Simulation summary

As2 Ga3 P1 [Cm, monoclinic], uniaxial strain ε = +1% along [010] | GGA-PBEsol | calculated Eg^dir: 0.435 eV
spinel Y₂CdS₄ | HSE06 | calculated Eg^dir: 2.134 eV
In2 Mg2 O5 [P6₃/mmc, hexagonal], ε_biax = -2% in the (112̄0) plane | GGA-PBE | calculated Eg^dir: 1.614 eV
zinc-blende GaAs [F-43m] | GGA-PBE | calculated Eg^dir: 0.154 eV [experimental value: band gap = 1.42 eV (zincblende, 297 K, earlier measurement quoted from literature)]
Ge1 Mg1 N2 [R3̄m, rhombohedral] | GGA-PBEsol | calculated Eg^dir: 2.824 eV [experimental value: Ge1 Mg1 N2 (Pna21): band gap = 4.28 eV (film, optical transmittance)]
C7 Si6 Sn1 [R3m, rhombohedral] | GGA-PBE | calculated Eg^dir: 2.207 eV
O1 Zn1 | HSEsol | calculated Eg^dir: 2.389 eV [experimental value: band gap = 3.2 eV (bulk)]
alpha-SnCN₂H₅I₃ [Amm2, orthorhombic] | GGA-PBEsol | calculated Eg^dir: 0.721 eV